Crystal & Symmetry & System & Theory & Remark & Result & experimental value \\
\hline
Pb2ZnS2Se & Cmc21 & -1% biaxial strain in the (001) plane & WC & - & hole mass (harmonic mean over directions) 0.727 m_e & - \\
orthorhombic CdCu$_{2}$GeS$_{4}$ & - & - & GLLB-SC & - & hole mass (harmonic mean over directions) 0.506 m_e & - \\
ZnMg$_{3}$SeS$_{2}$Te & Fmm2, no. 42 & - & PBEsol & - & hole mass (harmonic mean over directions) 0.624 m_e; energy relative to the Pmm2 order with 57% unlike pairs -10.59 meV/atom & - \\
Sn2ZrPbO6 & P4mm & - & mTASK & doubtful & hole mass (harmonic mean over directions) 0.824 m_e & - \\
chalcopyrite CuGaTe2 & I-42d & -1.5% uniaxial strain along [100] & GLLB-SC & - & hole mass (harmonic mean over directions) 0.154 m_e & CuGaTe2 (I-42d): hole mass = 0.65 m_e (powder, doped, 300 K, density-of-states mass from measured Seebeck and Hall data) \\
C$_{7}$H$_{8}$S & P2$_{1}$, no. 4 & - & rVV10 & - & hole mass (harmonic mean over directions) 6.420 m_e & - \\
GaAlN2 & Cm & - & GLLB-SC & - & hole mass (harmonic mean over directions) 0.678 m_e & - \\
Pb$_{3}$MgS$_{4}$ & C2/m, no. 12 & (001)-plane biaxial strain: +2%, cell clamped out of plane & AK13 & - & hole mass (harmonic mean over directions) 0.367 m_e & - \\
CsPF$_{4}$ & C2, no. 5 & - & HSE06 & doubtful & hole mass (harmonic mean over directions) 5.386 m_e & - \\
BaSrPb2S4 & P2/m & - & LDA & doubtful & hole mass (harmonic mean over directions) 0.314 m_e & - \\
Cu4Cd2SiGeS8 & Amm2 & - & LDA & - & hole mass (harmonic mean over directions) 0.403 m_e & - \\
C$_{6}$H$_{8}$B$_{2}$O$_{4}$ & P$\bar{1}$, no. 2 & (010)-plane biaxial strain: +2.4%, cell clamped out of plane & mTASK & doubtful & hole mass (harmonic mean over directions) 2.160 m_e & - \\